DFT results

PtRhW(1 1 0) slab [I4mm], 7.8 Å film by DFT (LDA) => work function 5.07 eV
Sr2NiPdSe4 [C2/m] by DFT (r2SCAN) => volume 25.4 Å³/atom
Pt4Mo [I4/m] by BEEF-vdW => theoretical band gap 0.00 eV
ordered Sn0.3Si0.7 [Imm2], neutral missing Sn atom (v_Sn) (site 1 of 3), 30-atom cell by HISS => density of states within about 0.4 eV of the Fermi level 0.043 states/eV per atom
In3NiRh2Mg3 [P-62m], neutral Mg-on-Rh antisite (Mg_Rh), 27-atom cell by SOGGA => density of states within about 0.4 eV of the Fermi level 0.465 states/eV per atom
NbAs2 (niobium diarsenide) [C2/m], Zr at the Nb position (Zr_Nb), 1 in 16 by r2SCAN+rVV10+SOC (remark: doubtful: it includes the strain energy of another functional's geometry) => substitution energy -0.47 eV
Zn7Hf6(10-11) slab [R-3m], 8.8 Å film by DFT (PBEsol) => surface energy 2.00 J/m2
FeW2B2 [P4/mbm] by DFT (r2SCAN) (remark: doubtful: it includes the strain energy of another functional's geometry) => formation energy -0.35 eV/atom
Rb2TiCl4Br2 [I4/mmm] by r2SCAN+D3(BJ) => formation energy -2.08 eV/atom
Fe3Sn7 [Im-3m], neutral Sn-on-Fe antisite, 40-atom cell, Fe-rich by r2SCAN+rVV10 => formation energy -0.33 eV
Mn2Ge, (10-10) thin film, about 14 Å thick, with Ni for the outermost Mn by BLYP => density of states within about 0.2 eV of the Fermi level 0.886 states/eV per atom, spin polarisation near the Fermi level -1.24 %, largest spin moment on one atom 2.574 μB
Mg3Y3AgZn2 [P-62m], (10-10) surface, 6.5 Å film by OFR2 (remark: doubtful: it includes the strain energy of another functional's geometry) => surface energy 1.28 J/m2
Ag3Ti2 [I4/mmm] by r2SCAN+D3(BJ)-ATM => density of states within about 0.4 eV of the Fermi level 0.656 states/eV per atom, spin polarisation near the Fermi level 9.79 %, largest spin moment on one atom 0.902 μB
AgCuNiSn [Ama2], (010) surface, 8.9 Å film by DFT (LDA) (remark: doubtful: it includes the strain energy of another functional's geometry) => surface energy 1.11 J/m2
Sr2AlNbO6 [Fm-3m] by DFT (PBEsol) => lattice constant a 7.765 Å [experimental value: a = 7.779 Å (295 K, X-ray powder diffraction)]
Sr3YPt8 [Cm], neutral Pt vacancy (site 4 of 4), 36-atom cell by DFT (r2SCAN) => density of states within about 0.4 eV of the Fermi level 0.560 states/eV per atom
tetragonal copper cadmium germanium selenide, Mo at the Ge position (Mo_Ge), 1 in 5 by DFT (r2SCAN) => theoretical widest gap near the Fermi level 0.259 eV, theoretical gap between filled and empty levels 0.259 eV [experimental value: undoped Cu2CdGeSe4 (α, stannite type, I-42m): band gap 1.2 eV]
Cu4AgCo(1 1 0) slab [P4mm], 3.7 Å film by DFT (r2SCAN) (remark: doubtful) => spin polarisation near the Fermi level -36.50 %
InGeTe [R-3m] by MACE-MPA-0+D3(BJ) (machine-learned potential) => lowest optical phonon at the zone centre (negative if imaginary) 25.67 cm⁻¹
Rb2HOCl(0 1 0) slab [P2_1/m], 4.4 Å film by hybrid DFT (HSE06) => ionization potential 5.66 eV
WTa3Se8 [Cm] by rVV10 => density of states within about 0.4 eV of the Fermi level 0.504 states/eV per atom
Y9In3O2 [P-3m1], Pb substituting for In (site 1 of 2), 1 in 6 by DFT (LDA) (remark: doubtful: it includes the strain energy of another functional's geometry) => substitution energy 0.06 eV
Sn2Al2La [Fmmm] by WC => density of states within about 0.4 eV of the Fermi level 0.691 states/eV per atom
Ti2ZrHfN4(1 1 0) slab [P4mm], 11.0 Å film by MS-B86bl => theoretical band gap 0.00 eV
WBa2O5 [Pnma], Ru at the W position (Ru_W), 1 in 4 by PBEsol+DMFT => largest lasting moment of a d shell in the paramagnet 1.444 μB, largest instantaneous moment of a d shell 2.058 μB
Al3GaSc4N8 [Cm], Si at the N position (Si_N) (site 6 of 8), 1 in 24 by DFT (LDA) => theoretical gap between filled and empty levels 0.000 eV
GeSSe, freestanding sheet by DFT (PBEsol) => density of states within about 0.4 eV of the Fermi level 0.076 states/eV per atom
Zr8CN2 [C2/m], (001) surface, 9.7 Å film by hybrid DFT (HSE06) => work function 4.17 eV
Ni4NbP2(0 0 1) slab [P4_2/mnm], 8.8 Å film by DFT (r2SCAN) => mean distance to the nearest neighbour 2.257 Å, distance between the film's outermost nuclei 7.158 Å, shortest distance between two atoms 2.179 Å
TiSi2C3 [P3m1] by DFT (LDA) (remark: doubtful) => electron effective mass 0.97 m_e
Al2Ti3HfC2 [P3m1], neutral C interstitial (C_i), 32-atom cell, from the pure elements by DFT (PBEsol) => formation energy 0.95 eV
Co6SiGe2 [P-62m], As at the Ge position (As_Ge), 1 in 6 by hybrid DFT (HSE06) (remark: doubtful: the cells may be in different spin or electronic states, so their differences needn't come from the stated change) => density of states within about 0.4 eV of the Fermi level 0.177 states/eV per atom, spin polarisation near the Fermi level 20.74 %, net spin moment of the cell 22.98 μB, largest spin moment on one atom 1.789 μB